HSE predicts that SrMgCu$_{2}$ [P4/mmm] has an electronic density of states near the Fermi level (within about 0.4 eV) of 0.344 states/eV per atom.

HSE06+D3(BJ) predicts that TaNbS$_{4}$ [P-3m1] (superlattice period 2 + 2) has a heat of formation of -1.2 eV atom⁻¹.

PET-MAD-S 1.6 (machine-learned potential) predicts that Zr$_{2}$SiGe [Pmc2$_{1}$] (superlattice period 1 + 1) has a Debye temperature derived from elastic moduli of 431.8 K.

HSE predicts that Au$_{3}$GaTe$_{4}$ [I-42m] (remark: doubtful: it includes the strain energy of another functional's geometry) has a heat of formation of -0.1 eV atom⁻¹.

SevenNet-0 (machine-learned potential) gives Pt$_{5}$Cd [Cmmm] an isotropic shear modulus μ (Hill approximation) of 34.55 GPa, an isotropic Young's modulus in the Voigt–Reuss–Hill (VRH) scheme of 98.04 GPa, an ω$_{max}$(Γ) of the simulation cell of 158.2 cm⁻¹, a VRH Poisson's ratio of 0.419, a longitudinal wave speed c$_{L}$ in a polycrystal of 3.673 km/s and a transverse elastic wave velocity in the polycrystal of 1.374 km/s.

r²SCAN gives Ni2Pd2Si [Cmm2] (2 + 2 superlattice) an average nearest-neighbor distance around Ni (CN = 2) of 2.324 angstrom.

r²SCAN predicts that CdHgS$_{2}$ [R3m] has an atomic volume of 26 Å^3/atom.

PET-OMat-S (machine-learned potential) predicts that HfZrCuAgSn$_{4}$ [Pmm2] (superlattice period 1 + 1) has an atomic volume of 21 Å^3/atom.

In the lab, V3Pd (Pm-3n) shows a volume of 14.07 Å³/atom (diffraction). r²SCAN predicts that A15 V$_{3}$Pd [Pm-3n] has an atomic volume of 14 Å^3/atom.

PET-OMat-S (machine-learned potential) gives Pt$_{6}$SnPb [Fm-3m] (superlattice period 1 + 1) an atomic volume of 17 Å^3/atom.

CHGNet 0.3.0 (machine-learned potential) predicts that zirconium titanate (ZrTiO$_{4}$) [Pmma] (superlattice period 2 + 2) has an atomic volume of 13 Å^3/atom.

Measurements on PbS (Fm-3m) find a bulk modulus of 58.6 GPa (galena, single crystal, 298 K, adiabatic). WC predicts that galena (PbS) [Fm-3m] has an incompressibility of 63 GPa.

SOGGA predicts that a sheet of Mn2SSe2 has a WF of 5.2 eV.

r2SCAN+rVV10 gives Mo$_{2}$CoCu [Pmm2] an atomic volume of 13 Å^3/atom.

GGA-PBEsol gives CsRbBr$_{2}$Cl$_{4}$ [P-3m1] (superlattice period 3 + 3) an electron effective mass of 0.95 m_0.

PET-MAD-S 1.6 (machine-learned potential) gives WPt2 [Immm] a heat of formation of -0.4 eV atom⁻¹.